Within optB88-vdW, SiP (space group P-3m1) (-1% biaxial strain in the (0001) plane) is found to have an atomic volume of 21 Å3/atom. In experiments on unstrained SiP (Cmc21), the volume is 20.64 Å³/atom (293 K, diffraction).
Sn3PO4F3 (space group R3, no. 146) was studied in DFT-HSE06, where its theoretical band gap equals 4.8 eV. When Sn3PO4F3 (R3) is measured, the optical gap is 4.31 eV (at room temperature, by diffuse reflectance, on a powder).
Within DFT-PBEsol, MgSe2 (space group R-3m, no. 166) is found to have a lowest zone-center optical phonon frequency (negative if imaginary) of 85.03 1/cm.
Ga2S2Te (space group I4_1md, no. 109) (+1.5% uniaxial deformation along [100]) was studied in DFT-PBEsol (remark: without LO-TO splitting), where its highest optical phonon frequency at Γ equals 375 1/cm.
ZrBiSe (space group Immm) was studied in MACE-MPA-0 (machine-learned potential), where its lowest zone-center optical phonon frequency (negative if imaginary) equals -25.23 1/cm.
Within DFT-PBEsol, YZnAsO (space group R-3m, no. 166) is found to have an elastic-constant Debye temperature TD of 384.6 K.
SrPb2Te3 (space group P-3m1, no. 164) was studied in DFT-r2SCAN (remark: without LO-TO splitting), where its highest optical phonon frequency at Γ equals 137 1/cm.
Within GAM, CdHg2ZnTe4 (space group P-4m2, no. 115) (-1% equibiaxial strain in (110)) is found to have an atomic volume of 37 Å3/atom.
Within DFT-HSE06, ScGaAl (space group P4/nmm, no. 129) (remark: doubtful: it includes the strain energy of another functional's geometry) is found to have a formation energy from the elements of -0.5 eV per atom.
Within r2SCAN+D3(BJ)-ATM, MgBi4O8 (space group P-1, no. 2) (-1% equibiaxial strain in (001)) is found to have an E_strain of 1.698 meV/atom and an average in-plane stress (tensile positive) of -1.831 GPa.
Within SevenNet-0 (machine-learned potential), WInO4 (space group P2_1/c, no. 14) (-1.2% uniaxial deformation along [100]) (remark: without LO-TO splitting) is found to have a highest optical phonon frequency at Γ of 687 1/cm.
K2MnF2Cl4 (space group I4/mmm, no. 139) was studied in DFT-PBEsol, where its atomic volume equals 22 Å3/atom.
Within r2SCAN+SOC, Zr4MoPd (space group P4/mmm, no. 123) (remark: doubtful: it includes the strain energy of another functional's geometry) is found to have a formation energy from the elements of -0.2 eV per atom.
LaAgIn3 (space group I4mm, no. 107) was studied in DFT-PBEsol, where its B0 equals 68 GPa.
W2AuPd3 (space group Pmm2, no. 25) (+0.8% uniaxial deformation along [001]) was studied in DFT-r2SCAN, where its maximum first-shell bond length around palladium equals 2.888 Å and its mean transverse normal strain equals -0.226 %.
Ba6Se3TeS2 (space group C2/m, no. 12) (-3% equibiaxial strain in (001)) was studied in B3LYP, where its theoretical Eg (direct) equals 2.970 eV.
InAlGa2As2Sb2 (space group Pm) was studied in DFT-r2SCAN, where its average bond length from Ga to its 4 closest atoms equals 2.576 Å and its average bond length from Al to its 4 closest atoms equals 2.568 Å.
CuGaGe (space group F-43m) was studied in HISS, where its lowest zone-center optical phonon frequency (negative if imaginary) equals 137.9 1/cm.
Within DFT (LDA), MgCd2S3 (space group P-3m1, no. 164) (+4.5% biaxial strain parallel to (0001), zero out-of-plane strain) is found to have an E_strain of 43.47 meV/atom and an average in-plane stress (tensile positive) of 7.649 GPa.
Within DFT-HSE06, Lu2AsBi (space group R-3m, no. 166) (-1.2% equibiaxial strain in (0001)) is found to have a lowest zone-center optical phonon frequency (negative if imaginary) of 85.53 1/cm.
Within DFT-PBEsol, Ba4N2BrI (space group R-3m, no. 166) is found to have an atomic volume of 29 Å3/atom.
elemental sulfur (S) (space group P3_221, no. 154) (sheared by +2.4% between the [1-100] and [11-20] axes) was studied in r2SCAN+D3(BJ), where its theoretical band gap equals 2.2 eV. Experiment gives unstrained S (Fddd) a band gap of 2.5 eV.
Within DFT-r2SCAN, HfTiMnRh (space group P4mm) is found to have a length of lattice vector a of 3.102 Å, a cell length c of 6.249 Å, a density ρ of 10.61 g/cc and an avg. NN distance rNN of 2.648 Å.
TiTa2Pt (space group Ama2, no. 40) was studied in PET-OMAD-S (machine-learned potential), where its formation energy from the elements equals -0.5 eV per atom.
AgNi (space group Pm-3m, no. 221) was studied in DFT-r2SCAN, where its atomic volume equals 14 Å3/atom.
Within optB88-vdW, AuPt2Zn (space group P4/mmm, no. 123) is found to have an atomic volume of 16 Å3/atom.
Within DFT-PBEsol, FrScSe2 (space group R-3m, no. 166) is found to have a static dielectric constant of 17.
Within DFT-PBEsol, MgInAlSe4 (space group I-4, no. 82) (+1.5% biaxial strain parallel to (110), zero out-of-plane strain) is found to have a theoretical Eg (direct) of 1.760 eV.
Within vdW-DF3-opt1, TiCu2Al (space group P4/mmm, no. 123) is found to have a theoretical band gap of 0.0 eV.
Within DFT-r2SCAN, TaAu2Ga (space group Cmmm, no. 65) is found to have an atomic volume of 17 Å3/atom.
KPN2 (space group Fd-3m) was studied in MACE-MPA-0 (machine-learned potential), where its B0 equals 152 GPa.
Cs4KRb3Te4 (space group P-43m, no. 215) was studied in DFT-r2SCAN, where its average electron effective mass equals 0.33 m₀.